DFT-LDA predicts that YHfCoNi [Pmc2$_1$, no. 26] (+2.4% strain applied along the [100] axis) has a computed band gap of 0.00 eV.

DFT (PBE) predicts that TiAgGa$_2$ [Fm$\bar{3}$m, no. 225] has a volume of 16.8 Å³/atom.

PET-MAD-S 1.6+D3(BJ) (machine-learned potential) predicts that ordered Cd$_{0.5}$Hg$_{0.5}$Br$_2$ [P$\bar{4}$m2, no. 115] ((001)-plane biaxial strain: +1.5%, cell clamped out of plane) has an energy relative to the unstrained cell of 1.779 meV/atom and a mean in-plane stress, positive in tension of 0.559 GPa.

MACE-MPA-0 (machine-learned potential) gives RuCoPtNi [Pmmm] a bulk modulus of 246 GPa.

DFT (PBE) gives Cr$_5$Te$_8$ [P$\bar{3}$m1, no. 164] ((0001)-plane biaxial strain: +2%, cell clamped out of plane) a density of states within about 0.4 eV of the Fermi level of 0.457 states/eV per atom, a spin polarisation near the Fermi level of 67.51 %, a largest spin moment on one atom of 3.127 μB, an energy relative to the unstrained cell of 6.426 meV/atom and a mean in-plane stress, positive in tension of 1.883 GPa.

vdW-DF-cx gives Sc2Si2O7 [P21/m] (remark: doubtful: it includes the strain energy of another functional's geometry) an energy of formation of -3.25 eV/atom.

Experiment gives GeS (Pnma) a smallest direct gap of 1.59 eV (single crystal, 295 K, photoreflectance). hybrid DFT (HSE06) predicts that α-GeS has a computed smallest direct gap of 1.780 eV.

In the lab, SnF2 (monoclinic, C2/c) shows a density of 4.78 g/cm³ (292 K). DFT (PBEsol) predicts that SnF2 [P42/mnm] has a density of 4.582 g/cm³, a mean distance to the nearest neighbour of 2.368 Å, a lattice constant a of 5.467 Å, a lattice constant c of 3.800 Å and a shortest distance from Sn to another atom of 2.368 Å.

DFT-LDA predicts that NiSe [P4$_2$/mmc, no. 131] (-3% strain applied along the [001] axis) has a mean Fermi velocity of 2.369 10⁵ m/s.

DFT (PBEsol) predicts that GeSiO$_3$ [Amm2, no. 38] has an energy of formation of -1.91 eV/atom.

MACE-MPA-0 (machine-learned potential) predicts that Hf2VCo [P4/mmm] has an energy of formation of -0.14 eV/atom.

PET-MAD-S 1.6 (machine-learned potential) predicts that PbSnS$_2$ [Cm, no. 8] ((010)-plane biaxial strain: -4.5%, cell clamped out of plane) has an energy relative to the unstrained cell of 40.93 meV/atom and a mean in-plane stress, positive in tension of -6.456 GPa.

DFT (r2SCAN) predicts that ordered NaMg$_{0.5}$Cd$_{0.5}$ [P6$_3$/mmc, no. 194] (+4.5% strain applied along the [1$\bar{1}$00] axis) has a density of states within about 0.2 eV of the Fermi level of 0.463 states/eV per atom.

In the lab, unstrained Sb (R-3m) shows a volume of 30.20 Å³/atom (diffraction). DFT (PBE) predicts that gray antimony (Sb) (-1% strain applied along the [11$\bar{2}$0] axis) has a volume of 32.3 Å³/atom.

SevenNet-l3i5+D3(BJ) (machine-learned potential) predicts that Zn$_2$HfGeO$_6$ [R3, no. 146] has a volume of 10.7 Å³/atom.

HSE06@PBE predicts that MgZn$_2$S$_3$ [Imm2, no. 44] has a computed band gap of 3.84 eV.